Cd6 S2 Se1 Te3 (Cm) / MS2 / electron effective mass: 0.09 electron masses
Br5 In2 K3 (I4/mmm) / DFT (r2SCAN) / formation energy: -1.6 eV per atom
Be1 Se4 Zn3 (I-42m) / DFT (PBEsol) / bulk modulus: 68 GPa
Co2 Cu7 (P-31m) / DFT (PBEsol) / volume: 11 Å³ per atom
Co1 Ti1 V2 (Immm) / hybrid DFT (HSE06) (remark: without LO-TO splitting) / highest zone-center phonon: 328 cm⁻¹
Ca2 Pd2 Zn1 (Immm), strained +1.8% in shear between [010] and [100] / hybrid DFT (HSE06) / calculated band gap: 0.0 eV
O4 Sc1 W1 (Cmmm) / PET-OMAD-S (machine-learned potential) / lowest optical phonon at the zone centre (negative if imaginary): 135.2 cm⁻¹
Mn4NbGa3 (I4/mmm) / DFT (r2SCAN) / magnetic moment: 1.5 μB per atom
Hf3 N8 Si3 (C2) / GW (G0W0 from r2SCAN) / calculated band gap: 2.9 eV
C6H2B2Cl2Se4 (P-1), -3% biaxial strain parallel to (001) / DFT-LDA (remark: doubtful) / electron effective mass: 1.32 electron masses
Ba2 O6 Ta1 Y1 (P4/mmm) / HSE06@PBE / calculated band gap: 2.6 eV; vs measured: Ba2 O6 Ta1 Y1 (Fm-3m): band gap = 4.6 eV (powder, diffuse reflectance)
LaPtSbO6 (P312) / DFT (PBEsol) / volume: 14 Å³ per atom
Ag3 Au5 Hf4 (I4mm) / DFT (r2SCAN) / volume: 19 Å³ per atom
Mo1 N2 Ta1 (Pmma) / PET-OMAD-S (machine-learned potential) / formation energy: -0.9 eV per atom
Xe (P63/mmc) / rVV10 / calculated band gap: 5.7 eV; vs measured: Xe (solid): band gap = 9.3 eV (solid, at zero pressure)
C9H11ClN2O (P-1) / r2SCAN+D3(BJ) / volume: 10 Å³ per atom; vs measured: volume = 10.41 Å³/atom (293 K, diffraction)